| formula | space group | case | experiment | method | remark | atomic volume [Å3/atom] |
|---|---|---|---|---|---|---|
| CaMg5As4 | P-3m1 | - | - | DFT-LDA | - | 21 |
| ordered Ba0.5Ca0.5Pd2Zn2 | Cmmm | - | - | hybrid DFT (HSE06) | - | 20 |
| SrMgS2O8 | R-3 | -1.5% biaxial strain in the (0001) plane | - | hybrid DFT (HSE06) | - | 12 |
| CdGaAlSeS2Te | P1 | - | - | AM05 | - | 26 |
| Ti3Pt | Pm-3n | -2% biaxial strain in the (111) plane | unstrained Ti3Pt (Pm-3n): volume = 15.91 Å³/atom (diffraction) | hybrid DFT (HSE06) | - | 15 |
| AgHfPO5 | C2/c | - | - | HISS | - | 13 |
| TiSn2C3 | P63mc | - | - | DFT (r2SCAN) | - | 15 |
| ordered In0.8Al0.2As | I-4 | - | - | DFT (PBEsol) | - | 27 |
| Cd4S3Se | I4/mmm | - | - | MACE-MPA-0 (machine-learned potential) | - | 22 |
| LuAuSi | P6_3/mmc | - | LuAuSi (P-6m2): volume = 18.79 Å³/atom (diffraction) | DFT (r2SCAN) | - | 20 |
| Mg3BN3 | P63/mmc | +0.75% biaxial strain in the (0001) plane | unstrained Mg3BN3 (P63/mmc): volume = 12.46 Å³/atom (diffraction) | r2SCANh | - | 12 |
| CuAl5 | P-3m1 | - | - | DFT (r2SCAN) | - | 15 |
| Mn2CoAl | P4mm | - | - | DFT (PBEsol) | doubtful | 11 |
| VMo2W3 | P4/mmm | - | - | MACE-MPA-0 (machine-learned potential) | - | 16 |
| ZrRuAl | P-62m | - | - | DFT (PBEsol) | - | 17 |
| RbTlIn2Cl4 | P2/m | +1.2% biaxial strain in the (010) plane | - | PET-OMAD-S (machine-learned potential) | - | 32 |
| ZrNiCuAl | F-43m | +0.75% biaxial strain in the (001) plane | - | DFT (PBEsol) | - | 14 |
| ordered InP0.125As0.375Sb0.5 | R3m | - | - | DFT (r2SCAN) | - | 31 |
| TiMo3 | P4/mmm | - | - | SG4 | - | 15 |
| SrPb3S4 | R-3m | -0.5% uniaxial strain along [1-100] | - | r2SCAN+rVV10 | - | 27 |
| Na2PtSe2 | Cmc2_1 | - | - | DFT (r2SCAN) | - | 23 |
| ordered Ga0.25Al0.75P0.75Sb0.25 | Cm | - | - | hybrid DFT (HSE06) | - | 22 |
| Ta2Co | I4/mcm | -1% biaxial strain in the (110) plane | unstrained Ta2Co (I4/mcm): volume = 15.49 Å³/atom (diffraction) | DFT (PBEsol) | - | 15 |
| MoAl | Cmcm | - | - | hybrid DFT (HSE06) | - | 15 |
| KScC2O6 | R-3 | - | - | DFT (PBEsol) | - | 13 |
| Cu3Au-type PtCu3 | - | -1.2% biaxial strain in the (001) plane | - | DFT (r2SCAN) | - | 12 |
| ordered MgS0.25Se0.25Te0.5 | P3m1 | - | - | MACE-MPA-0 (machine-learned potential) | - | 30 |
| Mo | Im-3m | +0.5% uniaxial strain along [110] | unstrained Mo (Im-3m): volume = 15.58 Å³/atom (diffraction) | DFT (PBEsol) | - | 15 |
| NaBrF2 | P63/mmc | - | - | DFT (r2SCAN) | - | 18 |
| Nb3In | Pm-3n | at 12 GPa | Nb3In (Pm-3n) at ambient pressure: volume = 18.64 Å³/atom (diffraction) | DFT (r2SCAN) | - | 18 |
| AcAlF6 | R-3m | at 8 GPa | - | DFT (PBEsol) | - | 11 |
| ordered PtSe1.5Te0.5 | P3m1 | +2% uniaxial strain along [1-100] | - | optPBE-vdW | - | 23 |